Calculated properties

intermetallic SrNi$_{2}$Ga$_{9}$ [P6/mmm], substitutional Cd on the Ga site (2-fold site), 1 in every 18 substituted by PBEsol (remark: doubtful: the cell's symmetry or starting geometry may have kept it from a lower structure) → substitutional energy 0.62 eV
NiAlNO [P4/nmm] by PBEsol → N(E) within ~0.2 eV of E$_{F}$ 0.508 states/eV per atom, Voigt–Reuss–Hill shear modulus 57.39 GPa, polycrystalline Young's modulus (Hill) 156.7 GPa, elastic tensor component C$_{11}$ 333.3 GPa, elastic tensor component C$_{12}$ 189.1 GPa, elastic tensor component C$_{13}$ 142.1 GPa
CsCl-type CoSi [Pm-3m], Nb substituting for Co, 6.25% Nb by r2SCAN (remark: doubtful) → total magnetic moment per cell 11.89 Bohr magnetons, maximum spin magnetic moment on a single atom 0.960 Bohr magnetons
tin dioxide (SnO$_{2}$) [P$\bar{3}$m1], isolated sheet, thickness of 3 layers by rev-vdW-DF2 → E$_{vac}$ − E$_{VBM}$ 8.45 eV [experiment: SnO2 (rutile, P42/mnm): ionisation energy = 8.5 eV]
intermetallic Zr$_{3}$Pt$_{3}$ZnGa$_{2}$ [Amm2] by r2SCAN → N(E) within ~0.4 eV of E$_{F}$ 0.425 states/eV per atom
MAX-phase niobium gallium carbide, substitutional Pt on the Ga site, 1 in every 8 substituted by N12 (remark: doubtful: it includes the strain energy of another functional's geometry) → substitutional energy 0.31 eV
RhPdAu7 [Imm2] by MS-PBEl (remark: doubtful: it includes the strain energy of another functional's geometry) → heat of formation 0.04 eV atom⁻¹
InAl$_{3}$As$_{2}$Sb$_{2}$ [P$\bar{4}$m2] by evGW0@r2SCAN → computed largest E$_{g}$ near the Fermi energy 1.531 eV, computed E$_{gap}$ (HOMO-LUMO) 1.531 eV